DFT results

SnSe (Cmcm), -1.5% uniaxial strain along [100] | rVV10 | lowest zone-centre optic mode frequency (negative when imaginary) -59.32 cm-1
tungsten(IV) sulfide (WS$_2$) (P6$_3$/mmc), under biaxial strain of +1.2% in the (0001) plane | GFN1-xTB (tight binding) | lowest zone-centre optic mode frequency (negative when imaginary) 22.55 cm-1
Ru$_3$Ag (Cmmm) | DFT-PBE | lowest zone-centre optic mode frequency (negative when imaginary) -83.75 cm-1
NbRuSi (F-43m) | MACE-MPA-0 (machine-learned potential) | lowest zone-centre optic mode frequency (negative when imaginary) 233.8 cm-1
Pb$_2$HfTiO$_6$ (R3m) | SevenNet-0 (machine-learned potential) | lowest zone-centre optic mode frequency (negative when imaginary) -62.18 cm-1
CsO$_3$Cl (P2$_1$/m) | DFT-PBEsol | lowest zone-centre optic mode frequency (negative when imaginary) 28.75 cm-1 | mean electronic dielectric constant ε$_∞$ 2.318 | directionally averaged long-wavelength refractive index 1.523; vs observed: CsO3Cl (R3m): refractive index 1.587 (powder, at 589 nm, in the basal plane, grain immersion in white light)
YGaAlN$_3$ (Cm), -1.5% uniaxial deformation along [100] | DFT-PBE | lowest zone-centre optic mode frequency (negative when imaginary) 132.8 cm-1 | mean electronic dielectric constant ε$_∞$ 5.844 | directionally averaged long-wavelength refractive index 2.417
NiAu2O4 (I41/a) | PET-OMAD-S (machine-learned potential) | lowest zone-centre optic mode frequency (negative when imaginary) 104.9 cm-1
Fe$_4$Pd (R$\bar{3}$m) | MACE-MPA-0 (machine-learned potential) | lowest zone-centre optic mode frequency (negative when imaginary) 142.3 cm-1
CuPt-ordered GaAlAs$_2$, -1.5% uniaxial deformation along [0001] | DFT-PBE | lowest zone-centre optic mode frequency (negative when imaginary) 63.74 cm-1
MgZnTe2 (R3m) | DFT (LDA) | lowest zone-centre optic mode frequency (negative when imaginary) 39.53 cm-1
Cr$_4$NbN$_5$ (Immm) | PET-OMat-S (machine-learned potential) | lowest zone-centre optic mode frequency (negative when imaginary) -71.11 cm-1
LiTaO3 (Cmcm) | DFT-PBEsol | lowest zone-centre optic mode frequency (negative when imaginary) 66.18 cm-1 | mean electronic dielectric constant ε$_∞$ 3.263 | directionally averaged long-wavelength refractive index 1.806; vs observed: LiTaO3 (R3c): electronic permittivity 4.497 (single crystal, in the basal plane, 300 K, polarized infrared reflectivity), refractive index 2.1834 (single crystal, at 600 nm)
cubic perovskite caesium lead fluoride, under biaxial strain of +2% in the (001) plane, other dimensions fixed | MACE-MPA-0 (machine-learned potential) | lowest zone-centre optic mode frequency (negative when imaginary) -50.76 cm-1
1T-titanium(IV) selenide (P$\bar{3}$m1), under biaxial strain of +1% in the (0001) plane | PBE+D3(BJ) | lowest zone-centre optic mode frequency (negative when imaginary) 140.3 cm-1
aluminium orthophosphate (AlPO$_4$) (I$\bar{4}$), under biaxial strain of -0.75% in the (001) plane | MACE-MPA-0 (machine-learned potential) | lowest zone-centre optic mode frequency (negative when imaginary) 112.1 cm-1
Ti$_4$Cu$_5$Ni (P4/mmm) | MACE-MPA-0 (machine-learned potential) | lowest zone-centre optic mode frequency (negative when imaginary) 73.10 cm-1
Si$_3$C$_5$ (P$\bar{4}$3m), under biaxial strain of -1.5% in the (001) plane | SevenNet-l3i5 (machine-learned potential) | lowest zone-centre optic mode frequency (negative when imaginary) 363.4 cm-1
La$_2$BiAlO$_6$ (C2/m) | SevenNet-0 (machine-learned potential) | lowest zone-centre optic mode frequency (negative when imaginary) 62.33 cm-1
hcp titanium, +1.5% uniaxial deformation along [1$\bar{1}$00] | MEAM (force field) | lowest zone-centre optic mode frequency (negative when imaginary) 170.8 cm-1
chromous fluoride (CrF$_2$) (P2$_1$/c), under biaxial strain of +2.4% in the (100) plane | r2SCAN+rVV10 | lowest zone-centre optic mode frequency (negative when imaginary) 55.80 cm-1
LiInB$_2$C$_2$ (Imm2) | PET-OMAD-S (machine-learned potential) | lowest zone-centre optic mode frequency (negative when imaginary) -44.70 cm-1
α-quartz silicon(IV) oxide (P3$_2$21), under biaxial strain of -2% in the (0001) plane | DFT-PBE | lowest zone-centre optic mode frequency (negative when imaginary) 125.2 cm-1 | mean electronic dielectric constant ε$_∞$ 2.466; vs observed: unstrained SiO2 (α-quartz, P3121): electronic permittivity 2.4
SnSi (F-43m), -4.5% biaxial strain in the (111) plane, other dimensions held | GFN1-xTB (tight binding) | lowest zone-centre optic mode frequency (negative when imaginary) 409.3 cm-1